Computed values

Zr2SSe2Te in Cm, -0.5% uniaxial strain along [010] by r2SCAN+D3(BJ)-ATM → mean density of states in a window of roughly ±0.2 eV centred on E_F 0.057 states/eV per atom, strain energy E_s 0.245 meV/atom, uniaxial stress (tension positive) -0.487 GPa
trigonal LiTlHfF₆ in #149 by PET-OMat-S (machine-learned potential) → wavenumber of the lowest-lying optical phonon at the Brillouin zone centre (negative if imaginary) 42.14 cm-1
rhombohedral barium orthovanadate in #166, -1% (0001) biaxial strain by GGA-PBEsol → theoretical direct gap E_g,dir 3.955 eV; vs observed: unstrained Ba3V2O8 (R-3m): band gap 3.8 eV (powder, diffuse reflectance)
TlInTi2O7 in C2 by r2SCAN+D3(BJ)-ATM → ⟨ε_∞⟩ 4.556, static refractive index n(0) averaged over directions 2.135
BaCdS2O8 in R-3 by DD-r2SCANH → theoretical bandgap 8.78 eV
rhombohedral MoPd₄ in #166, -0.75% (0001) biaxial strain by r²SCAN → wavenumber of the lowest-lying optical phonon at the Brillouin zone centre (negative if imaginary) 53.13 cm-1
cubic ordered Zn₀.₇₅Cd₀.₂₅S in #215 by HSE06+BSE → index of refraction n at a wavelength of 589 nm accounting for electron-hole attraction 2.573
Bi2GeSb2Te7 in P-3m1 by rVV10 → formation enthalpy -0.16 eV/atom
VMoGe4 in C2/m by GGA-PBEsol (remark: without LO-TO splitting) → ω_max(Γ) 277 cm-1
In3P2Bi in I-4m2 by PET-OMat-S (machine-learned potential) → average volume per atom 30.6 Å³ per atom
tetragonal Hf₂Zr₃Zn in #123 by PET-OMat-S (machine-learned potential) → single-crystal elastic constant C44 60.17 GPa, Poisson's ratio (Voigt–Reuss–Hill average) 0.310, isotropic aggregate V_P 3.997 km/s, isotropic aggregate V_S 2.097 km/s, elastic-constant Debye temperature T_D 250.8 K
trigonal zinc silicon nitride in #156, at a pressure of 9 GPa by r2SCAN0 → theoretical bandgap 3.32 eV